First-principles data

According to revPBE+D3, cubic calcium zirconate (Pm-3m, #221) has an average volume per atom of 13.9 Å³/atom. Measurements on it find a volume of 12.99 Å³/atom (diffraction).

According to MS2, ZrCuCsS3 (Cmcm, #63) has a ΔH_f of -1.38 eV atom⁻¹.

According to B3LYP, Hg3AsS4Br (P63mc, #186) (on the r2SCAN structure) (remark: it relaxed far from the starting structure) has a calculated minimum direct band gap of 2.94 eV.

At the B3LYP level, hexaindium heptasulfide (P21/m, #11) (on the r2SCAN structure) shows a calculated electronic band gap of 1.24 eV. As measured, In6S7 (P21/m) has a band gap of 0.93 eV (optical band-edge spectroscopy).

At the r²SCAN0 level, Sr-122 (I4/mmm, #139) shows a calculated electronic band gap of 1.34 eV.

At the SCAN level, rutile chromium dioxide shows a magnetic moment per atom of 0.67 μ_B/atom. When it is measured, the saturation moment per atom is 0.677 μB.

According to r²SCAN, VMgLiO4 (Cmcm, #63) has an ε_inf of 3.38.

According to BEEF-vdW, α-CsCl (Pm-3m) has an average volume per atom of 39.1 Å³/atom. Experiment gives it a volume of 35.04 Å³/atom (diffraction).

At the revTPSS level, orthorhombic chromium monoboride shows an average volume per atom of 8.2 Å³/atom. Experiment gives CrB (Cmcm) a volume of 8.50 Å³/atom (diffraction).

According to BEEF-vdW, Ni2Si (Pnma) has an average volume per atom of 11.2 Å³/atom. Experiment gives it a volume of 10.92 Å³/atom (diffraction).

At the HSE level, monoclinic Al13Fe4 shows an a-axis lattice constant of 15.559 angstrom, a b-axis lattice constant of 8.131 angstrom, a lattice parameter c of 12.531 angstrom and a β of 107.44 deg. Experiment gives it a = 15.495, b = 8.084, c = 12.491 Å (monoclinic, powder XRD, on the paper's own axes).

At the r²SCAN level, alpha-MnS (Fm-3m) shows an average volume per atom of 17.3 Å³/atom. Experiment gives it a volume of 17.82 Å³/atom (diffraction).